Rb6Na4Tl12Pb [#204]; r²SCAN+rVV10; bulk modulus: 19 GPa
ZnSO4 (zinc sulfate) [#82]; r²SCAN+rVV10; atomic volume: 14.2 Å³/atom; vs measured: ZnSO4 (Pnma): volume = 11.55 Å³/atom (diffraction)
AgCuIn2Te2Se2 [#5], interstitial Na atom; a hydrogen-like model (on r²SCAN+rVV10's band mass) (remark: a hydrogen-like estimate); donor transition level below the conduction band minimum: 0.01 eV; min(ET − EV, EC − ET) for the deepest defect level: 0.01 eV
Cu8GaAl7O16 [#166]; B3LYP; ρ: 5.13 g/cm^3; formation energy with respect to competing phases: 4 meV per atom
ZnSiAsP [#24]; HSE06; calculated minimum direct energy gap: 1.85 eV
Bi3TaO7 [C2221]; derived from a search for surface states (r²SCAN) (remark: may differ on a face or cut of like energy; the crystal distorts in a learned potential); fraction of the bulk semilocal band gap retained at the surface: 78 %
FeRh4Si2 [#62], elements: metals; r2SCAN; formation energy of the most stable exchange antisite pair: 0.31 eV
Ag16InAl8B7S32 [#82]; B3LYP; enthalpy of formation: -0.68 eV/atom
perovskite lanthanum lutetium oxide, site: Lu; an estimate of Ce³⁺'s light (r²SCAN+U ΔSCF and a learned potential's force constants); Ce(III) luminescence Stokes shift (est.): 0.34 eV; estimated PL linewidth of each Ce(III) doublet component at T = 300 K: 246 meV
CsIn2Br3 [#26]; r²SCAN+rVV10; bulk modulus: 17 GPa
Sc2OsRh [Fm-3m], (111) surface; r2SCAN; surface formation energy: 2.14 J/m^2
LaTa2Ge2 [I4/mmm]; r2SCAN; magnetization M: 0.00 μ_B/atom